Simulation summary

At the optB86b-vdW level, ordered Ti$_{0.25}$Zr$_{0.75}$S$_2$ (No. 166) shows a heat of formation of -1.6 eV atom⁻¹.

According to PET-OMat-S (machine-learned potential), PdPtSn8 (C222) has a heat of formation of -0.3 eV atom⁻¹.

According to PET-OMAD-S (machine-learned potential), Bi4 Ge2 Pb1 Sn1 Te10 (No. 1) has a heat of formation of -0.2 eV atom⁻¹.

At the DFT (PBE) level, NaLiTa2O6 (R3) shows a heat of formation of -2.7 eV atom⁻¹.

At the PET-MAD-S 1.6 (machine-learned potential) level, HfNbAlC (P-3m1) shows a heat of formation of -0.7 eV atom⁻¹.

At the AM05 level, Ge8 Pb1 Si3 Sn2 (No. 8) (remark: doubtful: it includes the strain energy of another functional's geometry) shows a heat of formation of 0.1 eV atom⁻¹.

According to r2SCAN meta-GGA, C1 Hf2 N2 Zr1 (No. 6) (remark: doubtful: it includes the strain energy of another functional's geometry) has a heat of formation of -1.7 eV atom⁻¹.

According to AM05, ordered In$_{0.625}$Ga$_{0.125}$Al$_{0.25}$P$_{0.75}$Sb$_{0.25}$ (No. 6) has a heat of formation of -0.2 eV atom⁻¹.

In the lab, CdAl2O4 (Fd-3m) shows a formation enthalpy of -1917 kJ/mol, or -2.838 eV/atom (298 K, Kubaschewski's thermochemical tables). At the DFT (PBE) level, spinel CdAl2O4 (Fd-3m) shows a heat of formation of -2.4 eV atom⁻¹.

According to DFT (PBEsol), ordered Hf$_{0.5}$Zr$_{0.5}$O$_2$ (No. 7) has a heat of formation of -3.6 eV atom⁻¹.

Experiment gives CdSiAs2 (I-42d) a formation enthalpy of -74.5 kJ/mol, or -0.193 eV/atom. At the DFT-LDA level, chalcopyrite CdSiAs$_2$ (No. 122) shows a heat of formation of -0.1 eV atom⁻¹.

At the revPBE level, Rb2AgInCl6 double perovskite (Fm-3m) shows a heat of formation of -1.5 eV atom⁻¹.

At the DFT-LDA level, a 2D sheet of α-V$_2$O$_5$ (No. 59) (1-layer slab) (remark: doubtful: it includes the strain energy of another functional's geometry) shows a heat of formation of -2.4 eV atom⁻¹.

According to SevenNet-l3i5 (machine-learned potential), Al1 Cd1 In1 O4 (No. 160) has a heat of formation of -1.9 eV atom⁻¹.

At the DFT (PBE) level, As2 S6 Ti1 Tl2 (No. 147) shows a heat of formation of -0.5 eV atom⁻¹.

At the PBEsol+D3 level, Bi2 O5 S1 (No. 39) (remark: doubtful: it includes the strain energy of another functional's geometry) shows a heat of formation of -1.4 eV atom⁻¹.